Calculated properties

| formula | space group | system | measured | method | remark | highest-frequency Γ mode without LO–TO splitting [1/cm] |
|---|---|---|---|---|---|---|
| C6H6Br2N2O | P-1 | - | - | rVV10 | without LO-TO splitting | 3450 |
| C28 F14 O6 | P2_1/c | - | - | SevenNet-0+D3(BJ) (machine-learned potential) | without LO-TO splitting | 1845 |
| B2 Ir3 U1 | P6/mmm | - | - | DFT-LDA | without LO-TO splitting | 680 |
| Al5 Co2 Pt1 Rh2 | C2/m | - | - | PET-OMat-S (machine-learned potential) | without LO-TO splitting | 349 |
| CO2-III | Cmce | at 4 GPa | CO2 (alpha-CO2 (cubic), Pa-3): highest zone-centre phonon 2344 cm⁻¹ (film, 65 K, infrared transmission spectroscopy) | r²SCAN+D3(BJ) | without LO-TO splitting | 2409 |
| TlPrCdSe3 | Cmcm | - | - | MACE-MPA-0 (machine-learned potential) | without LO-TO splitting | 187 |
| As2 In3 Na1 Se2 | P-4m2 | - | - | DFT (PBEsol) | without LO-TO splitting | 228 |
| Au2 Ga1 Rh1 Sc4 | R-3m | - | - | HSE06 hybrid DFT | without LO-TO splitting | 240 |
| As1 Ga1 O3 | R3m | - | - | PBEsol0+SOC | without LO-TO splitting | 804 |
| Fe3 Ir8 | C2/m | - | - | DFT (PBEsol) | without LO-TO splitting | 227 |
| Br4 Cs2 I2 W1 | I4/mmm | - | - | SevenNet-l3i5 (machine-learned potential) | without LO-TO splitting | 176 |
| C3 Ge1 Si8 | P3m1 | - | - | PET-OMAD-S (machine-learned potential) | without LO-TO splitting | 730 |
| N2 Pb4 Se1 | Cmcm | - | - | PET-OMat-S (machine-learned potential) | without LO-TO splitting | 391 |
| Ge1 Os2 P1 Y1 | I4mm | - | - | MACE-MPA-0 (machine-learned potential) | without LO-TO splitting | 285 |
| Mo1 Nb6 | R-3 | - | - | GFN1-xTB (tight binding) | without LO-TO splitting | 172 |
| Co1 Pd1 Pt2 | P4/mmm | - | - | PET-OMat-S (machine-learned potential) | without LO-TO splitting | 234 |